HSE06 predicts that wurtzite CdTe [P63mc] (+2% biaxial strain in the (11-20) plane) has a volume per atom of 36.1 Å³/atom. Experimentally, unstrained CdTe (F-43m) has a volume of 34.01 Å³/atom (diffraction). r2SCAN+rVV10 predicts that LaAgMo2O8 [I-4, tetragonal] ((001)-plane biaxial strain: +3%) has a volume per atom of 14.1 Å³/atom. r2SCAN gives Fr2AgScBr2Cl4 [I4/mmm, tetragonal] a volume per atom of 30.9 Å³/atom. Stillinger-Weber (force field) predicts that zinc-blende CdS [F-43m] (+0.8% uniaxial strain along [111]) has a volume per atom of 25.0 Å³/atom. When unstrained CdS (F-43m) is measured, the volume is 24.81 Å³/atom (diffraction).